DFT results

rock-salt palladium monohydride
functional: vdW-DF3-opt2
bulk modulus B: 187 GPa
measured: bulk modulus 130 GPa (298 K, DAC XRD compression)

MgCu2-type Al2Gd
functional: PBE0
bulk modulus B: 83 GPa
measured: bulk modulus 80 GPa

calcium metagermanate perovskite [Pnma]
functional: MS2
bulk modulus B: 189 GPa
measured: bulk modulus 198 GPa (perovskite)

A15 V3Ge [Pm-3n]
functional: vdW-DF-cx
bulk modulus B: 200 GPa
measured: bulk modulus 168 GPa

chalcopyrite zinc germanium diphosphide
functional: B3LYP
bulk modulus B: 73 GPa
measured: bulk modulus 79 GPa (energy-dispersive x-ray diffraction in a diamond anvil cell)

filled skutterudite CeFe4P12 [Im-3]
functional: PBE0
bulk modulus B: 165 GPa
measured: bulk modulus 162 GPa (filled skutterudite, high-pressure X-ray diffraction)

calcite-type cadmium(II) carbonate
functional: revPBE+D3, Reuss's bound, as under hydrostatic pressure
bulk modulus B: 88 GPa
measured: bulk modulus 97 GPa

lithium azide [C2/m]
functional: optB86b-vdW
bulk modulus B: 38 GPa
measured: bulk modulus 19.1 GPa (equation of state)

orthorhombic perovskite samarium scandium oxide
functional: vdW-DF3-opt2
bulk modulus B: 173 GPa

W5B21 [P6_3/m]
functional: r2SCAN, Reuss's bound at 300 K
bulk modulus B: 283 GPa

thallium monochloride [Pm-3m]
functional: r2SCANh
bulk modulus B: 28 GPa
measured: bulk modulus 23.6 GPa

BaB6 [Pm-3m]
functional: MS2
bulk modulus B: 155 GPa